## B1 lead monotelluride
vdW-DF2 results
remark: negative for an imaginary frequency, so the structure is unstable in this method; without LO-TO splitting
top zone-centre optical mode: -32 cm-1
observed: highest zone-centre phonon 31.7 cm⁻¹ (a transverse optical mode, at 300 K)

## B1 sodium bromide
HSE06+D3 results
remark: without LO-TO splitting
top zone-centre optical mode: 155 cm-1
observed: NaBr (Fm-3m): highest zone-centre phonon 135 cm⁻¹ (film, far-infrared transmission)

## ZrS3 (zirconium trisulphide) [P2_1/m]
DFT-LDA results
remark: without LO-TO splitting
top zone-centre optical mode: 509 cm-1
observed: highest zone-centre phonon 530 cm⁻¹ (ZrSe3 type, Ag mode, S-S pair stretch, Raman)

## K2CrO4 [Pnma]
MS2 results
remark: without LO-TO splitting
top zone-centre optical mode: 969 cm-1

## bismuthinite (bismuth sulphide)
SCAN results
remark: without LO-TO splitting
top zone-centre optical mode: 299 cm-1

## Aurivillius-phase strontium bismuth niobium oxide [Cmc2_1]
r2SCAN meta-GGA results
remark: without LO-TO splitting
top zone-centre optical mode: 885 cm-1

## scheelite-type calcium molybdenum oxide
BLYP results
remark: without LO-TO splitting
top zone-centre optical mode: 847 cm-1
observed: highest zone-centre phonon 879 cm⁻¹ (spontaneous Raman)

## chalcopyrite copper thiogallate
r2SCAN-L results
remark: without LO-TO splitting
top zone-centre optical mode: 350 cm-1
observed: highest zone-centre phonon 372 cm⁻¹ (chalcopyrite, Raman spectroscopy)

## barium hexaferrite (BaM)
RPBE results
remark: without LO-TO splitting
top zone-centre optical mode: 590 cm-1
observed: BaFe12O19 (M-type hexaferrite (magnetoplumbite), P63/mmc): highest zone-centre phonon 720 cm⁻¹ (film, Raman scattering)

## zinc-blende gallium monophosphide
GGA-PBE results
remark: without LO-TO splitting
top zone-centre optical mode: 345 cm-1
observed: highest zone-centre phonon 365 cm⁻¹ (zincblende, quoted experimental phonon frequency)

## zinc-blende gallium monoarsenide [F-43m]
PBE+D3 results
remark: without LO-TO splitting
top zone-centre optical mode: 264 cm-1
observed: highest zone-centre phonon 269.1 cm⁻¹ (polycrystal, 295 K, micro-Raman)

## MnWO4 [P2/c]
rev-vdW-DF2 results
remark: without LO-TO splitting
top zone-centre optical mode: 785 cm-1
observed: highest zone-centre phonon 885 cm⁻¹ (wolframite, highest Raman-active mode (Ag); infrared modes not listed, Raman spectroscopy)

## magnesium aluminium oxide spinel
vdW-DF-cx results
remark: without LO-TO splitting
top zone-centre optical mode: 745 cm-1
observed: highest zone-centre phonon 768 cm⁻¹ (cubic spinel, single crystal, confocal Raman)

## NaCl-type barium monoselenide
revPBE results
remark: without LO-TO splitting
top zone-centre optical mode: 93 cm-1
observed: highest zone-centre phonon 100 cm⁻¹ (infrared reflection TO mode)

## double perovskite cesium sodium iron chloride [Fm-3m]
GGA-PBE results
remark: without LO-TO splitting
top zone-centre optical mode: 266 cm-1
observed: highest zone-centre phonon 299.7 cm⁻¹ (single crystal, 110 K, polarised Raman scattering)

## NaCl-type ytterbium(II) sulfide
GGA-PBEsol results
remark: without LO-TO splitting
top zone-centre optical mode: 241 cm-1
observed: zone-centre TO phonon 199 cm⁻¹ (IR)

## 1T-zirconium disulphide [P-3m1]
HSEsol results
remark: without LO-TO splitting
top zone-centre optical mode: 342 cm-1
observed: highest zone-centre phonon 334 cm⁻¹ (1T trigonal, 300 K, micro-Raman spectroscopy)

## perovskite potassium trifluoromagnesate [Pm-3m]
B3LYP results
remark: without LO-TO splitting
top zone-centre optical mode: 432 cm-1
observed: highest zone-centre phonon 456.7 cm⁻¹ (single crystal, infrared reflectivity at room temperature)

## zinc-blende cadmium(II) telluride [F-43m]
revPBE results
remark: without LO-TO splitting
top zone-centre optical mode: 123 cm-1
observed: highest zone-centre phonon 141 cm⁻¹ (Raman scattering)

## cubic plumbous fluoride
vdW-DF2 results
remark: without LO-TO splitting
top zone-centre optical mode: 238 cm-1
observed: highest zone-centre phonon 257 cm⁻¹ (300 K, Raman scattering)

## monoclinic perovskite bismuth manganese trioxide [C2/c]
MS2 results
remark: without LO-TO splitting
top zone-centre optical mode: 598 cm-1
observed: highest zone-centre phonon 635 cm⁻¹ (monoclinic distorted perovskite, single crystal, 300 K, Raman)

## LiH [Fm-3m]
BLYP results
remark: without LO-TO splitting
top zone-centre optical mode: 510 cm-1
observed: highest zone-centre phonon 592.4 cm⁻¹

## rock-salt KCl [Fm-3m]
PBE0 results
remark: without LO-TO splitting
top zone-centre optical mode: 131 cm-1
observed: highest zone-centre phonon 145.4 cm⁻¹

## beta-manganous sulfide
GGA-PBEsol results
remark: without LO-TO splitting
top zone-centre optical mode: 310 cm-1
observed: MnS (rock salt, Fm-3m): highest zone-centre phonon 185 cm⁻¹ (infrared reflectance)